Simulation summary

V₃Au₅ intermetallic [Amm2, #38] by r2SCAN+D3(BJ) => electronic density of states near the Fermi level (within about 0.2 eV) 0.783 states/eV per atom, spin polarisation of the electronic states near the Fermi level 32.65 %, maximum local spin moment 2.228 μ_B
LiAu₂Sn intermetallic [Fm3̄m, #225] by HISS+SOC => electronic density of states near the Fermi level (within about 0.2 eV) 0.202 states/eV per atom
MgIrCuGa intermetallic [F4̄3m, #216] by HSE => electronic density of states near the Fermi level (within about 0.2 eV) 0.302 states/eV per atom, mean Fermi speed 9.770 10⁵ m/s, Voigt–Reuss–Hill shear modulus 36.45 GPa, Young's modulus E in the Hill approximation 100.8 GPa, elastic stiffness constant C11 154.9 GPa, elastic stiffness constant C12 137.9 GPa
MoVP [P-62m], on the lattice of NbVP by PBEsol+SOC => electronic density of states near the Fermi level (within about 0.2 eV) 0.906 states/eV per atom
ordered Hf₀.₂Zr₀.₈ [Immm, #71], (010) biaxial strain, ε = +2% by GGA-PBEsol => electronic density of states near the Fermi level (within about 0.2 eV) 0.923 states/eV per atom, elastic strain energy 10.65 meV/atom, direction-averaged in-plane stress σ_ip (positive for tension) 3.716 GPa
Ti₂WCu intermetallic [Fm3̄m, #225] by r²SCAN => electronic density of states near the Fermi level (within about 0.2 eV) 0.740 states/eV per atom, mean Fermi speed 3.785 10⁵ m/s, ħω_p (directional average) 4.524 eV, ρ_0λ averaged over transport directions 9.706 10⁻¹⁶ Ω m²
RuB2 [Pmmn], +0.5% biaxial strain in the (010) plane by HSE => electronic density of states near the Fermi level (within about 0.2 eV) 0.126 states/eV per atom
omega-phase Ti, +1.5% [0001] uniaxial strain, lateral dimensions fixed by TASK => electronic density of states near the Fermi level (within about 0.2 eV) 0.729 states/eV per atom, mean Fermi speed 2.451 10⁵ m/s
LiPd2Si [Fm-3m] by AM05 => electronic density of states near the Fermi level (within about 0.2 eV) 0.421 states/eV per atom, mean Fermi speed 7.567 10⁵ m/s
bcc Na, (111) biaxial strain, ε = -1.5% by rVV10 => electronic density of states near the Fermi level (within about 0.2 eV) 0.439 states/eV per atom, mean Fermi speed 10.95 10⁵ m/s, ħω_p (directional average) 6.231 eV, ħω_p,ab 6.233 eV, c-axis unscreened plasma energy 6.228 eV, ρ_0λ averaged over transport directions 13.37 10⁻¹⁶ Ω m² [experiment: unstrained Na (Im-3m): plasma energy 5.7 eV (by fitting optical data); unstrained Na (bcc, Im-3m): plasma energy 5.71 eV (optical)]
MgZr3Pt2PdAl2 [Amm2] by GGA-PBEsol => electronic density of states near the Fermi level (within about 0.2 eV) 0.510 states/eV per atom, Voigt–Reuss–Hill shear modulus 58.29 GPa, Young's modulus E in the Hill approximation 154.4 GPa, Poisson's ratio ν_H in the Hill approximation 0.324, longitudinal sound speed in the polycrystalline material 5.038 km/s, polycrystalline transverse sound velocity 2.570 km/s
W₅Ag intermetallic [Cmmm, #65], (001) biaxial strain, ε = -2% by r²SCAN => electronic density of states near the Fermi level (within about 0.2 eV) 0.681 states/eV per atom, elastic strain energy 20.29 meV/atom, direction-averaged in-plane stress σ_ip (positive for tension) -10.60 GPa
Zr₂NiAu intermetallic [P4mm, #99] by r2SCAN-L => electronic density of states near the Fermi level (within about 0.2 eV) 0.638 states/eV per atom, mean Fermi speed 3.891 10⁵ m/s
ordered PbGe₀.₅Sn₀.₅ [Pmm2, #25], at 1.5 GPa by GGA-PBEsol => electronic density of states near the Fermi level (within about 0.2 eV) 0.233 states/eV per atom
ordered In₀.₅Al₁.₅NAs [P3m1, #156], +3.6% [11̄00]/[112̄0] shear strain by revTPSS => electronic density of states near the Fermi level (within about 0.2 eV) 0.069 states/eV per atom
YPdAg₄ intermetallic [F4̄3m, #216] by GGA-PBEsol => electronic density of states near the Fermi level (within about 0.2 eV) 0.614 states/eV per atom, Voigt–Reuss–Hill shear modulus 39.18 GPa, Young's modulus E in the Hill approximation 105.5 GPa, elastic stiffness constant C11 164.4 GPa, elastic stiffness constant C12 89.49 GPa, elastic stiffness constant C44 40.39 GPa
V₃Zn intermetallic [P4/mmm, #123], same cell size and shape as V₃Al by r²SCAN => electronic density of states near the Fermi level (within about 0.2 eV) 0.896 states/eV per atom, mean Fermi speed 2.707 10⁵ m/s, ħω_p (directional average) 4.240 eV, ħω_p,ab 4.565 eV, c-axis unscreened plasma energy 3.500 eV, ρ_0λ averaged over transport directions 9.116 10⁻¹⁶ Ω m²
Hf₃CN₂ [Immm, #71], same cell size and shape as Hf₃BN₂ by r2SCAN+SOC => electronic density of states near the Fermi level (within about 0.2 eV) 0.256 states/eV per atom
NbRu₂RhAl₂ intermetallic [P4mm, #99] by r²SCAN => electronic density of states near the Fermi level (within about 0.2 eV) 0.451 states/eV per atom, ħω_p (directional average) 4.131 eV, ħω_p,ab 4.689 eV, c-axis unscreened plasma energy 2.686 eV, ρ_0λ averaged over transport directions 15.30 10⁻¹⁶ Ω m², ρλ perpendicular to the c-axis 11.45 10⁻¹⁶ Ω m²
CuAl3 [Pm-3m], on the lattice of TiAl3 by SCAN+rVV10 => electronic density of states near the Fermi level (within about 0.2 eV) 0.363 states/eV per atom, mean Fermi speed 12.29 10⁵ m/s
Ag₃Zn intermetallic [P6₃/mmc, #194] by r2SCAN+SOC => electronic density of states near the Fermi level (within about 0.2 eV) 0.242 states/eV per atom
TiAgAl₅ intermetallic [P4/mmm, #123] by optB86b-vdW => electronic density of states near the Fermi level (within about 0.2 eV) 0.382 states/eV per atom
Rh₂In₃ intermetallic [P3̄m1, #164], at 16 GPa by rMS-RPBEl => electronic density of states near the Fermi level (within about 0.2 eV) 0.581 states/eV per atom
TaMoZnPt intermetallic [Pmmm, #47] by optB88-vdW => electronic density of states near the Fermi level (within about 0.2 eV) 0.777 states/eV per atom, mean Fermi speed 3.847 10⁵ m/s